orthorhombic RbLiBeTe<sub>2</sub> (space group Cmme), gap: HSE06, wavelength: 589, thickness: 500; r²SCAN+rVV10 with independent particles and HSE06's gap, at long wavelengths; index of refraction n(λ → ∞) at the independent-particle level: 2.27; zero-frequency birefringence at the independent-particle level: 0.068
orthorhombic InCl<sub>2</sub> (space group Pnna); r²SCANh, of the electrons alone, at long wavelengths; refractive index anisotropy (Δn): 0.080; index of refraction (n): 1.788 [experiment: InCl2 (phase not stated): refractive index = 1.726]
(0001)-oriented trigonal Sc<sub>2</sub>NH surface (space group P3m1); r²SCAN+rVV10; γ<sub>surf</sub>: 1.1 J/m^2
orthorhombic La<sub>4</sub>Ni<sub>3</sub>Ir (space group Pmm2); r2SCAN; room-temperature resistivity: 43 μΩ·cm
rhombohedral MoSeS (space group R3m); r²SCAN+D4; shear modulus of elasticity: 33 GPa; E: 81 GPa
monoclinic Li<sub>2</sub>SnSe<sub>3</sub> (space group Cc); r2SCAN; shear modulus of elasticity: 13 GPa; E: 33 GPa
hexagonal BaTiSi<sub>3</sub>O<sub>9</sub> (space group P-6c2); r²SCAN+rVV10; shear modulus of elasticity: 61 GPa; E: 158 GPa
monoclinic ScHf<sub>5</sub>N<sub>5</sub> (space group C2/m); r2SCAN; cell volume per atom: 13 Å³/atom
scheelite-type SrMoO<sub>4</sub>; Boltzmann equation in r²SCAN; off-diagonal share of the lattice thermal conductivity at 300 K from r2SCAN Boltzmann transport: 7.45 %; r2SCAN anisotropy ratio (max/min) of the lattice thermal conductivity κ<sub>L</sub> at 300 K: 1.17; r2SCAN phonon thermal conductivity κ<sub>ph</sub> in the direction of poorest heat conduction at 300 K: 3.32 W/(m K); r2SCAN average phonon linewidth-to-frequency ratio at 300 K: 2.1 %; κ<sub>l</sub>,avg (300 K, phonon BTE, r2SCAN): 3.70 W/(m K) [experiment: thermal conductivity = 4.2 W/(m K) (in the basal plane, 300 K)]
tetragonal ordered PtSe<sub>0.25</sub>S<sub>0.75</sub> (space group I-42m); r2SCAN; cell volume per atom: 19 Å³/atom
orthorhombic Th<sub>3</sub>Hg<sub>2</sub>C (space group Cmmm); r2SCAN; ΔH<sub>f</sub>: -0.4 eV/atom
monoclinic Na<sub>2</sub>CuFeO<sub>4</sub> (space group P2/m); r²SCAN+U; cell volume per atom: 11 Å³/atom